DFT results

Formula, Symmetry, System, expt., Theory, Remark, Result
trigonal Li₂ZrF₆ (101̄0) surface, -, film 8.6 angstroms in thickness, -, PBEsol, -, ionisation energy 8.8 eV
NiAs-type CrSb, P63/mmc, "(10-10) surface, 13.7 Å film", -, r2SCAN+rVV10, -, magnetic moment per atom 1.5 μB per atom
BiCrO₃, "R32, rhombohedral", -, -, PBE, -, formation energy -1.4 eV per atom
ordered Sn₁.₅Si₁.₅N₄, "P6̄, hexagonal", "neutral vacancy on the N sublattice (next to 3 Sn), 28-atom supercell, referenced to the pure elements", -, MACE-MPA-0 (machine-learned potential), doubtful: the cell's symmetry or starting geometry may have kept it from a lower structure, E_form 0.6 eV
HfTiO4, I41md, "(110) surface, 7.1 Å film", -, PBEsol, -, surface energy 1.1 J m-2
ordered In₀.₂₅Ga₀.₇₅As₀.₇₅Sb₀.₂₅, "Cm, monoclinic", "C-for-As substitution (next to 2 Ga and 2 In), 8.33% C substitution", -, PBEsol, -, a 13.62 Å; b 4.088 Å; lattice constant c 7.133 Å; mean distance between the dopant and its 4 nearest neighbours 2.093 Å; atomic volume change ΔΩ/Ω0 -3.895 %
Ni₂Cu₅, "R3̄m, rhombohedral", -, -, EAM (force field), -, lowest Γ-point phonon frequency excluding acoustic modes (imaginary reported as negative) 50.57 1/cm
trigonal BaSi₂ (112̄0) surface, "P3̄m1, trigonal", film 6.1 angstroms in thickness, -, r²SCAN, -, workfunction 3.1 eV
BP, P63/mmc, "sheet, 2 layers", -, rev-vdW-DF2, -, ionisation energy 5.4 eV
GeSSe, "Cc, monoclinic", "Ga-for-Ge substitution, 25% Ga substitution", -, TASK, -, theoretical widest band gap in the vicinity of the Fermi level 2.027 eV; theoretical HOMO-LUMO gap 0.313 eV
antiperovskite Ca3PbO, Pm-3m, "Cd substituting for Pb, 1 in 8", -, r²SCAN, doubtful, substitution energy E_sub 1.7 eV
β-Si₃N₄ (0001) surface, -, film 5.8 angstroms in thickness, "Si3N4 (phase not stated): mean surface energy = 1.8 J/m² (powder, clean, not oxidised)", PBE+D3(BJ), doubtful: it includes the strain energy of another functional's geometry, surface energy 3.0 J m-2
ScAlN2, Cm, -, -, PBEsol, -, formation energy -1.6 eV per atom
ordered Hf₀.₂₅Ti₀.₇₅N, "R3̄m, rhombohedral", "Sn-for-Ti substitution (site 2 of 2), 1 out of 12", -, PBEsol, -, substitution energy E_sub 6.9 eV
3R-NbS2, R3m, -, -, optB88-vdW, -, density of states within about 0.2 eV of the Fermi energy 0.887 states/eV per atom; average band velocity magnitude at EF 2.423 10⁵ m/s
RuNi, R-3m, "(11-20) surface, 6.5 Å film", -, CHGNet 0.3.0 (machine-learned potential), -, surface energy 1.9 J m-2
zinc-blende ZnS (110) surface, "F4̄3m, cubic", film 11.4 angstroms in thickness, "electron affinity = 3.8 eV ((110) face, photoemission ionisation energy minus band gap)", PBE0@PBE, -, EA 2.9 eV
clinosafflorite (CoAs₂), -, "(001) slab, film 8.0 angstroms in thickness", -, rVV10, -, workfunction 5.0 eV
Mo2RuIrO8, Cmmm, "neutral O vacancy (next to 1 Ir and 2 Mo), 24-atom cell", -, PBE, -, density of states within about 0.4 eV of the Fermi energy 0.563 states/eV per atom
2H-CdI₂, -, "two-dimensional crystal, 2-layer", -, PET-OMAD-S+D3(BJ) (machine-learned potential), -, energy of cleavage 0.4 J m-2
InSc₂N₃ (010) surface, "Immm, orthorhombic", film 9.1 angstroms in thickness, -, LDA, -, EA 3.3 eV
AuCuSn₂ (101̄0) surface, "P3̄m1, trigonal", film 7.3 angstroms in thickness, -, PBEsol, -, mean NN distance 2.627 Å; separation of the film's two opposite outermost atomic planes 5.617 Å; minimum distance between any two atoms 2.608 Å
vacancy-ordered double perovskite Cs₂SnBr₆, -, "Se-for-Br substitution, 16.7% Se substitution", -, PBEsol, -, average distance from the dopant site to its nearest neighbor 2.572 Å; atomic volume change ΔΩ/Ω0 -3.120 %
In3Al5GaN9, P3, far pair, -, PBE, -, shortest Ga–Ga distance 5.970 Å
CsCl-type LiHg (110) surface, "Pm3̄m, cubic", film 6.9 angstroms in thickness, -, r²SCAN, doubtful, workfunction 3.7 eV
SnCd₂Se₂Te, "P3m1, trigonal", "P-for-Se substitution (next to 3 Cd and 3 Sn), 1 out of 8", -, PBEsol, -, a 4.115 Å; lattice constant c 10.08 Å; mean distance between the dopant and its 6 nearest neighbours 2.770 Å; atomic volume change ΔΩ/Ω0 -1.714 %
CeB6, Pm-3m, "(111) surface, 4.7 Å film", -, r²SCAN, -, theoretical Eg 0.0 eV
InGaO₃, "R3m, rhombohedral", -, "InGaO3 (β-Ga2O3 type, C2/m): band gap = 3.3 eV (approximate)", PBE, -, theoretical Eg 1.2 eV
Au₂P₃, "C2/m, monoclinic", -, -, rev-vdW-DF2, -, theoretical HOMO-LUMO gap 0.000 eV
HfZrSiGeO8, I-4, -, -, PBE, doubtful: it includes the strain energy of another functional's geometry, enthalpy of mixing ΔH_mix from the I4̄ end members HfZrGe₂O₈ and HfZrSi₂O₈ 6.516 meV atom⁻¹
MnNiAl₂ (110) surface, "P4/mmm, tetragonal", film 7.8 angstroms in thickness, -, PET-OMat-S (machine-learned potential), -, surface energy 1.7 J m-2
RbSbF₆ (112̄0) surface, "R3̄, rhombohedral", film 7.7 angstroms in thickness, -, r²SCAN, -, theoretical Eg^dir 6.426 eV